Crystal & Symmetry & System & observed & Method & Remark & Electronic dielectric constant \\
\hline
BaTe4O9 & C2/c & - & - & revPBE & - & 4.05 \\
perovskite KCoF3 & - & - & electronic permittivity = 2.18 (infrared reflectivity fit) & BLYP & - & 2.97 \\
LiBa4Ta3O12 & P63mc & - & - & DFT (LDA) & - & 4.81 \\
CoCr2O4 spinel & - & - & - & RPBE & - & 10.3 \\
bromargyrite (AgBr) & - & - & electronic permittivity = 4.6 (from n squared) & B3LYP & - & 4.64 \\
scheelite-type SrMoO4 & - & at the r2SCAN+D4 geometry & - & DFT (r2SCAN) & - & 3.48 \\
cubic AlSb & - & - & electronic permittivity = 10 (cubic) & DFT-PBE & - & 12.0 \\
wurtzite AlN & P63mc & - & electronic permittivity = 4.6 & DFT (LDA) & - & 4.47 \\
rock-salt RbI & Fm-3m & on the r2SCAN+rVV10 structure & electronic permittivity = 2.59 (rocksalt, long-wavelength electronic) & r2SCAN with spin-orbit coupling, by independent particles and with the shift to HSE06's gap & - & 2.88 \\
scheelite-type CaMoO4 & - & - & - & r2SCANh & - & 3.59 \\
rock-salt EuSe & - & - & electronic permittivity = 5 & PBE0 & - & 5.87 \\
CaWO4 & I41/a & on the r2SCAN structure & electronic permittivity = 3.5 (single crystal, along c) & r2SCAN with independent particles and G0W0's gap & - & 3.69 \\
orthorhombic LaGaO3 & - & - & - & r2SCAN0 & - & 4.16 \\
rock-salt NaBr & - & using the r2SCAN-rVV10 relaxed structure & electronic permittivity = 2.6 & hybrid DFT (HSE06) & on the structure from r²SCAN+rVV10 & 2.74 \\
Ba2ZnSi2O7 & C2/c & - & - & hybrid DFT (HSE06) & - & 2.87 \\
BaNd2ZnO5 & I4/mcm & - & - & PBE+D3 & - & 4.81 \\
aragonite CaCO3 & - & - & CaCO3 (R-3c): electronic permittivity = 2.63 (in the basal plane, infrared reflectance) & PBE0 & - & 2.64 \\
trigonal LiNbO3 & - & - & electronic permittivity = 4.5 (single crystal, at 1060 nm, square of refractive index at 1.06 um) & HSEsol & - & 4.62 \\
chalcopyrite CdGeP2 & I-42d & - & electronic permittivity = 9.85 (chalcopyrite) & PBE0 & - & 9.58 \\
Nd2Ti2O7 & P21 & - & - & PBE0 & - & 4.64 \\
rock-salt LiCl & - & at the r²SCAN equilibrium geometry & electronic permittivity = 2.78 & r2SCAN with independent particles and HSE06's gap & - & 2.93 \\
Ba5Ta4O15 & P-3m1 & - & - & hybrid DFT (HSE06) & - & 4.17 \\
rutile ZnF2 & - & - & - & PBE+D3 & - & 2.57 \\
chalcopyrite CuGaS2 & I-42d & at the r²SCAN equilibrium geometry & electronic permittivity = 6.15 (chalcopyrite) & r2SCAN with independent particles and r2SCAN's gap & - & 7.65 \\